Simulation summary

Task: estimate the r2SCAN result for Rb2Te3 [Pnma, no. 62].
Answer: volume 41.9 Å³ per atom
Measurements on it find a volume of 40.83 Å³/atom (diffraction).

Task: estimate the r2SCAN+rVV10 result for ScPrCl6 [P-6, no. 174].
Answer: volume 23.9 Å³ per atom

Task: estimate the r2SCAN result for ThB6 (thorium hexaboride) [Pm-3m, no. 221].
Answer: volume 9.9 Å³ per atom
Experiment gives it a volume of 9.80 Å³/atom (diffraction).

Task: estimate the r2SCAN+rVV10 result for hexagonal BTO [P6_3/mmc, no. 194] (no spin).
Answer: volume 13.1 Å³ per atom
When BaTiO3 (P63/mmc) is measured, the volume is 13.21 Å³/atom (296 K, diffraction).

Task: estimate the r2SCAN result for CdLi2SiO4 [Pmn2_1, no. 31].
Answer: volume 10.9 Å³ per atom
In the lab, CdLi2SiO4 (Pnma) shows a volume of 11.11 Å³/atom (diffraction).

Q: What does r2SCAN give for Cr2CaAs2 [I4/mmm, no. 139]?
A: The volume is 19.4 Å³ per atom.

Q: What does r2SCAN+rVV10 give for BeNa2I4 [Fddd, no. 70]?
A: The volume is 35.7 Å³ per atom.

Task: estimate the r2SCAN result for InVO4 (indium vanadate) [I4_1/a, no. 88].
Answer: volume 10.9 Å³ per atom
As measured, InVO4 (Cmcm) has a volume of 13.53 Å³/atom (diffraction).

Task: estimate the r2SCAN result for Rh2CdTe [Fm-3m].
Answer: volume 17.0 Å³ per atom

Q: What does r2SCAN give for MnMoB2 [Amm2, no. 38]?
A: The volume is 9.6 Å³ per atom.

Task: estimate the r2SCAN result for RhReMo6 [Pm-3, no. 200].
Answer: volume 15.4 Å³ per atom

Q: What does r2SCAN+rVV10 give for Hg5As2I4 [P2_1, no. 4]?
A: The volume is 34.1 Å³ per atom.

Q: What does r2SCAN give for PtSO4 (platinum(II) sulfate) [C2/c, no. 15]?
A: The volume is 14.3 Å³ per atom.

Q: What does r2SCAN+rVV10 give for PbLiSb2 [P4/mmm, no. 123]?
A: The volume is 26.0 Å³ per atom.

Q: What does r2SCAN+rVV10 give for Tl2GeI4 [Pbca, no. 61]?
A: The volume is 40.3 Å³ per atom.

Task: estimate the r2SCAN result for WBiK5O4 [R-3m, no. 166].
Answer: volume 26.4 Å³ per atom

Q: What does r2SCAN give for PbTiO3 [Amm2]?
A: The volume is 12.6 Å³ per atom.
In the lab, PbTiO3 (P4mm) shows a volume of 12.68 Å³/atom (298 K, diffraction).

Task: estimate the LDA result for Nb2CSb [P6_3/mmc, no. 194].
Answer: volume 15.2 Å³ per atom

Task: estimate the PBE result for InMg3 [Fm-3m, no. 225].
Answer: volume 22.9 Å³ per atom

Q: What does B3LYP give for CuCl (cuprous chloride) [F-43m, no. 216]?
A: The volume is 21.3 Å³ per atom.
As measured, it has a volume of 19.90 Å³/atom (diffraction).

Q: What does HSE06+D3 give for CdSb2Po2I4 [P3m1, no. 156]?
A: The volume is 34.7 Å³ per atom.

Task: estimate the r2SCAN+rVV10 result for MgMoTeO6 (magnesium telluromolybdate) [P2_12_12, no. 18].
Answer: volume 12.9 Å³ per atom
Experimentally, it has a volume of 13.12 Å³/atom (296 K, diffraction).

Q: What does r2SCAN+rVV10 give for SnHg2F6 [C2/m, no. 12]?
A: The volume is 16.1 Å³ per atom.

Q: What does r2SCAN give for TcNb3Ti2 [P4/mmm, no. 123]?
A: The volume is 16.8 Å³ per atom.

Task: estimate the r2SCAN result for BaAl2Te4 [I422].
Answer: volume 36.1 Å³ per atom
As measured, BaAl2Te4 (P4/nbm) has a volume of 34.77 Å³/atom (diffraction).

Task: estimate the r2SCAN+rVV10 result for Ba4BiS5 [I4/m].
Answer: volume 31.0 Å³ per atom

Task: estimate the r2SCAN result for Sn2SiSe4 [Pc, no. 7].
Answer: volume 30.9 Å³ per atom

Q: What does PBE give for SrHfO3 (strontium hafnate) [Cmcm, no. 63]?
A: The volume is 13.8 Å³ per atom.

Q: What does r2SCAN give for KTP-type NaTiO5As?
A: The volume is 13.8 Å³ per atom.

Q: What does r2SCAN give for K2PbO2 (potassium plumbite) [P-1, no. 2]?
A: The volume is 22.5 Å³ per atom.

Task: estimate the HSE06+D3 result for CuScTe2 [P2/m].
Answer: volume 24.1 Å³ per atom

Task: estimate the r2SCAN result for Na2SeO4 [Fddd].
Answer: volume 13.8 Å³ per atom
Experiment gives it a volume of 13.94 Å³/atom (diffraction).